Simulation summary

| formula | symmetry | case | method | remark | result | experiment |
|---|---|---|---|---|---|---|
| (112̄0)-oriented Nb₂Ta₂C₃ surface | R3m | 7.8-Å-thick slab | DFT (PBEsol) | - | mean nearest-neighbor separation 2.099 Å; separation of the film's two opposite outermost atomic planes 6.202 Å; minimum interatomic distance 2.031 Å | - |
| NiCo₂Fe₃ | P3̄m1 | - | MEAM (force field) | - | atomic volume 11.6 Å3/atom | - |
| cubic SrF₂ | Fm3̄m | neutral hydrogen interstitial, 24-atom host supercell | DFT-LDA | - | net magnetic moment of the simulation cell (spin only) 1 Bohr magnetons; largest on-site spin moment 0.233 Bohr magnetons | - |
| SnHfSr₂O₆ | I4/m | aluminum replacing tin, substitution level 1/4 | DFT (PBEsol) | - | cell length a 5.677 Å; unit cell dimension c 8.147 Å; average distance from the dopant site to its 6 nearest neighbors 1.954 Å; change in cell volume per atom -1.752 % | - |
| TaZrHfSe₆ | P312 | two-dimensional crystal, 2-layer-thick film | PBE+D3(BJ) | - | N(E) within ~0.2 eV of EF 0.384 states/eV per atom | - |
| (001)-oriented δ-TiN surface | - | 10.5-Å-thick slab | WC | - | E_vac − EF 2.76 eV | TiN (Fm-3m): work function = 3.74 eV (approximate value) |
| CsYCdSe3 | Cmcm | neutral Se vacancy (4-fold site), 36-atom cell | HSE06@PBE | - | calculated largest eigenvalue gap in the neighborhood of the Fermi level 2.632 eV; calculated energy separation between the highest filled and lowest empty states 2.632 eV | CsYCdSe3 (Cmcm): optical gap = 2.54 eV (for light along the 11.1 Å axis, at an unstated temperature, by optical absorption, on a single crystal) |
| (001)-oriented GaCsS₂-mC16 surface | - | 13.8-Å-thick slab | MACE-MPA-0+D3(BJ) (machine-learned potential) | - | surface formation energy 0.53 J/m2 | - |
| θ-TaN | P-6m2 | (11-20) surface, 8.9 Å film | DFT-LDA | - | N(E) within ~0.2 eV of EF 0.530 states/eV per atom | - |
| (010)-oriented Ni₃RuN surface | C2/m | 11.8-Å-thick slab | r2SCAN+rVV10 | - | N(E) within ~0.2 eV of EF 0.900 states/eV per atom | - |
| Hg₂Mg₂Se₃Te | P3m1 | bismuth replacing tellurium, substitution level 1/4 | DFT-LDA | doubtful: the moment doesn't fit the electron count, so bands are partly filled on this k-mesh | calculated energy separation between the highest filled and lowest empty states 0.000 eV | - |
| SnGe3 | Fmm2 | neutral Sn vacancy, 32-atom cell, Sn-rich | DFT (PBEsol) | - | formation energy 2.26 eV | - |
| (001)-oriented In₂AuSb₂ surface | P2/c | 5.7-Å-thick slab | PBE+D3(BJ) | - | N(E) within ~0.2 eV of EF 0.444 states/eV per atom | - |
| W₃S₄Se₂ | Cm | two-dimensional crystal, 1L | DFT-LDA | doubtful | E_vac − E_CBM 3.71 eV | - |
| (100)-oriented ordered In₀.₆Al₀.₄P surface | I4̄m2 | 4.0-Å-thick slab | DFT (PBEsol) | - | surface formation energy 0.65 J/m2 | - |
| ZrWC2 | - | (11-20) film, about 9 Å thick (on the ordered crystal's own axes), with Ta for the outermost W | DFT (PBEsol) | - | N(E) within ~0.2 eV of EF 0.497 states/eV per atom | - |